Calculated properties

In the lab, Ru (P63/mmc) at ambient pressure shows a volume of 13.55 Å³/atom (diffraction).
Task: estimate the LDA result for hcp Ru [P63/mmc] (at 6 GPa).
Answer: volume 13 Å³/atom

Task: estimate the r2SCAN result for half-Heusler AsCoTi.
Answer: volume 14 Å³/atom

Task: estimate the PBE result for CrB-type BaPb [Cmcm].
Answer: volume 42 Å³/atom

Q: What does PET-OMat-S (machine-learned potential) give for BInN2 [#115] (under biaxial strain of -3% in the (001) plane)?
A: The volume is 10 Å³/atom.

As measured, LiO (P63/mmc) at ambient pressure has a volume of 8.37 Å³/atom (diffraction).
Task: estimate the r2SCAN+rVV10 result for hexagonal lithium peroxide (under 6 GPa).
Answer: volume 7 Å³/atom

Experiment gives LiCl (Fm-3m) a volume of 17.00 Å³/atom (diffraction).
Q: What does PBE give for B1 lithium chloride?
A: The volume is 17 Å³/atom.

Experimentally, Ge (Fd-3m) at ambient pressure has a volume of 22.63 Å³/atom (298 K, diffraction).
Q: What does GFN1-xTB (tight binding) give for diamond-cubic Ge [Fd-3m] (at 2 GPa)?
A: The volume is 24 Å³/atom.

When unstrained KZnSb (P63/mmc) is measured, the volume is 31.24 Å³/atom (diffraction).
Task: estimate the PET-MAD-S 1.6 (machine-learned potential) result for KZnSb [P-6m2] (+3% biaxial strain in the (0001) plane).
Answer: volume 33 Å³/atom